Simulation summary

CB4Cl6O (space group R3m), at 3 GPa by vdW-DF2 => cell volume per atom 18.8 Å3/atom; vs experimental value: CB4Cl6O (R3m) at ambient pressure: volume 22.69 Å³/atom (292 K, diffraction)
In2AlBi3 (space group Cm) by PBEsol => cell volume per atom 27.9 Å3/atom
CaYZn (space group Cm) by r²SCAN+SOC => cell volume per atom 28.2 Å3/atom
TiTa2Ru (space group Immm, #71) by PET-MAD-S 1.6 (machine-learned potential) => cell volume per atom 16.4 Å3/atom
Cu2Co2PtNi (space group P4/mmm, #123) by AM05 => cell volume per atom 11.6 Å3/atom
AuSbS (space group Pmn2_1, #31) by r2SCAN (remark: doubtful: it relaxed to a cell whose proportions differ from the given one's by over 8%) => cell volume per atom 25.1 Å3/atom
BeZnPbTe3 (space group Cc, #9) by SevenNet-l3i5 (machine-learned potential) => cell volume per atom 31.5 Å3/atom
Ti3Rh (space group Fm-3m, #225) by MACE-MPA-0 (machine-learned potential) (remark: not the ground state) => cell volume per atom 15.7 Å3/atom
AlPbP (space group P3m1, #156) by PET-OMat-S (machine-learned potential) => cell volume per atom 26.3 Å3/atom
CuYO2 (space group C2/m, #12) by optPBE-vdW => cell volume per atom 15.7 Å3/atom
Al2PSb (space group P3m1, #156), at 4 GPa by GAM => cell volume per atom 23.7 Å3/atom
La6N2O2SeS3 (space group Cm, #8) by r2SCAN => cell volume per atom 23.6 Å3/atom
PbGeO4 (space group I41md) by PET-OMat-S (machine-learned potential) => cell volume per atom 12.3 Å3/atom
HfCoNiSi3 (space group R3m, #160), (0001) plane strained biaxially by +0.5% by HSE06 => cell volume per atom 14.4 Å3/atom
YV2Sn2 (space group I4/mmm) by OFR2 => cell volume per atom 20.4 Å3/atom
PdPtAgGa (space group I4/mmm, #139) by HSE06 => cell volume per atom 15.4 Å3/atom
MgC2 (space group C2/m, #12) by r2SCAN => cell volume per atom 12.0 Å3/atom
ZnHfN2 (space group P3m1, #156), at 10 GPa by r2SCAN => cell volume per atom 11.5 Å3/atom
Ca4Zn4SiGe3 (space group Imm2, #44) by PBEsol => cell volume per atom 20.8 Å3/atom
CuC2N2Te2 (space group P-1, #2) by r²SCAN+D3(BJ) => cell volume per atom 20.5 Å3/atom
LuCo2Ge2 (space group I4/mmm, #139) by PBEsol => cell volume per atom 14.8 Å3/atom
AuIrS2 (space group R-3m, #166), +2% axial strain in the [0001] direction by PBEsol => cell volume per atom 18.9 Å3/atom
Li2SrSnTe4 (space group I-42m, #121) by PBEsol => cell volume per atom 30.8 Å3/atom
Pb3Zn2S2Te3 (space group Cm, #8) by r2SCAN => cell volume per atom 31.4 Å3/atom
La2PdAl6 (space group P-3m1, #164) by PBEsol => cell volume per atom 20.2 Å3/atom
TeOSe (space group P2_1/m, #11) by LDA => cell volume per atom 18.4 Å3/atom
BaCuBiSe3 (space group P21/m) by PET-MAD-S 1.6 (machine-learned potential) => cell volume per atom 28.4 Å3/atom
Hg3Sb2Br2 (space group P-1, #2) by LDA => cell volume per atom 32.0 Å3/atom
ZrNbVW (space group F-43m, #216) by mBEEF => cell volume per atom 16.7 Å3/atom
ScAgO2 (space group P6_3/mmc, #194), at 8 GPa by r2SCAN => cell volume per atom 13.1 Å3/atom
BeCu2SnTe4 (space group I-42m) by MS1 => cell volume per atom 26.6 Å3/atom
BaMg2N2 (space group P-3m1, #164), at 6 GPa by r2SCAN => cell volume per atom 14.8 Å3/atom